Crystal	Space group	Case	measured	Method	Remark	Theoretical bandgap [eV]
O1-NiO2	P-3m1	+1.6% uniaxial strain along [1-100]	-	mBJ	-	2.29
BaRh₂P₂	I4/mmm	-	band gap = 0 eV (a metal, no gap)	HISS	-	0.00
YCdInO₄	R3m	-	-	SCAN0	-	3.36
Al5P3BiSb	R3m	-	-	HSE	-	0.26
lithium cobalt oxide	Pmmn	-	-	HSE	doubtful	2.83
Pt₃Ni₂Ag	P4/mmm	-	-	PBEsol+SOC	-	0.00
Ba₂TiGeO₆	Fm3̄m	lattice parameters set to Sr₂TiGeO₆ values	-	HSE	-	4.65
magnesium sesquicarbide	C2/m	-	-	HSE	-	2.35
Pt2Se3Te	P3m1	at 0.5 GPa	-	r2SCAN+D3(BJ)	-	0.00
ZrReS₄	Cm	-	-	HSE06+D3(BJ)	-	0.00
antiperovskite Mg₃NSb	-	-	Mg3NSb (Pm-3m): smallest direct gap = 1.3 eV (film, 295 K, optical absorption onset)	HSE	-	1.40
GaAl2P3	Imm2	+3% biaxial strain in the (001) plane, other dimensions held	-	RS-DDH	-	2.13
Zr₂VN₃	Amm2	lattice parameters set to Nb₂VN₃ values	-	GGA-PBEsol	-	0.00
Sn2TiS3Se3	P3m1	at 1 GPa	-	DSH	-	1.20
CsRbK₂I₄	P2/m	-	-	LDA	-	3.74
Pb₂SeTe	R3̄m	-	PbSe0.5Te0.5 (alloy, Fm-3m): band gap = 0.3 eV (300 K, optical gap)	HLE16	-	1.41
SrAg2PbCl6	R-3	-0.75% uniaxial strain along [1-100]	-	r2SCAN+rVV10	-	3.65
Ba₄SSe₃	Cmmm	+1.2% (100) biaxial strain	-	HSE	-	2.87
ScAuZn₂	I4/mmm	lattice parameters set to ScIrZn₂ values	-	GGA-PBEsol	-	0.00
copper aluminum oxide	C2/m	-	-	LDA	-	1.94
Pb5Si2C	P3m1	-	-	HSE	-	0.00
IrIn6	P4/mmm	+3% biaxial strain in the (110) plane, other dimensions held	-	r2SCAN+SOC	-	0.00
Co2In3	P-3m1	-	-	LDA	-	0.00
ZnGa₄P₄S	R3m	lattice parameters set to CdGa₄P₄S values	-	HSE	-	2.22